Calculated properties

Compound & Space group & System & Method & Remark & Cell volume per atom [Å3/atom] & observed \\
\hline
Mo$_3$P & I$\bar{4}$2m & [100] axis strained uniaxially by -1.6% & MACE-MPA-0 (machine-learned potential) & - & 14 & unstrained Mo3P (I-42m): volume = 14.46 Å³/atom (173 K, diffraction) \\
HfZrNb$_2$Si$_4$ & Pmmm & - & PBEsol & - & 16 & - \\
SrHfRu$_4$Si$_4$ & C2/m & +1.6% (010) biaxial strain & PET-MAD-S 1.6 (machine-learned potential) & - & 17 & - \\
t-HfO$_2$ & - & [001] axis strained uniaxially by -1.5% & LDA & - & 10 & unstrained HfO2 (P21/c): volume = 11.53 Å³/atom (diffraction) \\
Cr3GaO & Pm-3m & at 15 GPa & r²SCAN & - & 10 & - \\
VCo3Si8 & Cmmm & - & PET-OMat-S (machine-learned potential) & doubtful: it relaxed to a cell whose proportions differ from the given one's by over 8% & 14 & - \\
RbNbO$_3$ & P4mm & - & PET-MAD-S 1.6 (machine-learned potential) & - & 16 & RbNbO3 (P-1): volume = 17.24 Å³/atom (diffraction) \\
PbSiP$_2$ & R3m & - & rev-vdW-DF2 & - & 26 & - \\
BiGaSeTe2 & R3m & - & optB88-vdW & - & 31 & - \\
wurtzite ZnS & - & [1$\bar{1}$00] axis strained uniaxially by +3% & Stillinger-Weber (force field) & - & 20 & unstrained ZnS (P63mc): volume = 19.81 Å³/atom (diffraction) \\
Y$_4$HfZrO$_{10}$ & Amm2 & +2.25% (100) biaxial strain & PBE & - & 16 & - \\
MgCr6Al2GaAs3 & P-6m2 & - & PET-OMAD-S (machine-learned potential) & - & 14 & - \\